Formula & Space group & Case & Theory & Remark & Result & experiment \\
\hline
Al$_2$CoRu & P4/mmm, no. 123 & +6.75% [110]/[001] shear strain & DFT (PBEsol) & - & lowest Γ-point phonon frequency excluding acoustic modes (imaginary reported as negative) 179.8 cm⁻¹ & - \\
NbAg$_3$S$_4$ & P-43m, no. 215 & - & DFT (PBE) & - & V/N 28.2 Å³ per atom & - \\
AlB$_2$N$_3$ & P6$_3$mc, no. 186 & biaxial ε$_∥$ = +0.5%, (0001) plane & DFT-LDA & - & lowest Γ-point phonon frequency excluding acoustic modes (imaginary reported as negative) 123.2 cm⁻¹; relative permittivity ε$_r$ (electronic contribution, averaged over directions) 4.834 & - \\
AlIn$_2$P$_2$As & P-3m1, no. 164 & at the lattice parameters of In$_2$GaP$_2$As & DFT-LDA & - & average distance from each atom to its closest neighbor 2.648 Å; average of the 6 shortest interatomic distances from the Al site 2.555 Å & - \\
CaSrO$_2$ & R-3m, no. 166 & pressure: 6 GPa & rigid-ion Morse (force field) & - & V/N 14.4 Å³ per atom & - \\
GeSi$_2$O$_6$ & C222, no. 21 & pressure: 3 GPa & DFT-LDA & - & V/N 13.7 Å³ per atom & - \\
Sr2ZrHfS6 & P-3m1 & - & DFT (PBE) & - & ΔH$_f$ -1.68 eV atom⁻¹ & - \\
Al$_8$Cu$_3$Ir & C222, no. 21 & biaxial ε$_∥$ = +2%, (001) plane & PW91 & - & density of states within about 0.4 eV of the Fermi energy 0.404 states/eV per atom & - \\
ZnMg$_3$S$_3$Se & Pmm2, no. 25 & - & WC & doubtful & hole effective mass (harmonic mean over directions) 0.962 m0 & - \\
LaBiAl2O6 & Imm2 & - & DFT-LDA & doubtful: it includes the strain energy of another functional's geometry & ΔH$_f$ -3.06 eV atom⁻¹ & - \\
NbTaO$_5$ & Pm, no. 6 & uniaxially strained by -0.75% along [100] & GW (G0W0 from PBE) & - & calculated bandgap energy 2.93 eV & - \\
PdPt5 & P-6m2 & - & SevenNet-l3i5 (machine-learned potential) & without LO-TO splitting & highest Γ-point phonon frequency 170 cm⁻¹ & - \\
rutile niobium dioxide & - & - & DFT (PBE) & doubtful & ΔH$_f$ -2.54 eV atom⁻¹ & formation enthalpy = -797 kJ/mol, or -2.75 eV/atom (rutile type) \\
AlB$_3$As$_4$ & P-43m, no. 215 & (001) plane strained biaxially by -4.5%, remaining dimensions unchanged & rSCAN & - & hole effective mass (harmonic mean over directions) 0.229 m0 & - \\
CoPt2NiSi4 & Pm & -3% uniaxial strain along [001], other dimensions held & DFT (PBE) & - & calculated bandgap energy 0.00 eV & - \\
NiPtLuSi$_2$ & I4mm, no. 107 & - & MACE-MPA-0 (machine-learned potential) & without LO-TO splitting & highest Γ-point phonon frequency 351 cm⁻¹ & - \\
Pd$_3$CoGe$_2$ & Amm2, no. 38 & - & WC & - & total magnetic moment per atom 0.26 Bohr magnetons per atom & - \\
Al$_2$Ga$_2$InSb$_5$ & Imm2, no. 44 & - & DFT (PBE) & - & V/N 31.3 Å³ per atom & - \\
Hg$_2$Th & P6$_3$/mmc, no. 194 & - & MACE-MPA-0 (machine-learned potential) & doubtful: it relaxed to a cell whose proportions differ from the given one's by over 8% & bulk modulus 76 GPa & - \\
MnFe$_5$O$_8$ & F-43m, no. 216 & - & SevenNet-l3i5 (machine-learned potential) & without LO-TO splitting & highest Γ-point phonon frequency 626 cm⁻¹ & - \\
In$_4$SeS$_3$ & P1, no. 1 & - & PET-OMAD-S+D3(BJ) (machine-learned potential) & - & lowest Γ-point phonon frequency excluding acoustic modes (imaginary reported as negative) 45.84 cm⁻¹ & - \\
Zr2Ta2WRe & C2/m & - & DFT (PBEsol) & - & crystallographic density D$_x$ 13.58 g/cc; average distance from each atom to its closest neighbor 2.818 Å; unit-cell parameter a 9.203 Å; b-axis length 5.529 Å; lattice parameter c 5.308 Å; conventional unit cell angle β 124.1 ° & - \\
β-quartz silicon dioxide & - & - & rigid-ion Morse (force field) & without LO-TO splitting & highest Γ-point phonon frequency 1077 cm⁻¹ & SiO2 (P42/mnm): highest zone-centre phonon = 966.2 cm⁻¹ (Raman) \\
TiW$_3$Se$_6$Te$_2$ & Pmm2, no. 25 & - & PBE+D3(BJ) & - & ΔH$_f$ -0.51 eV atom⁻¹ & - \\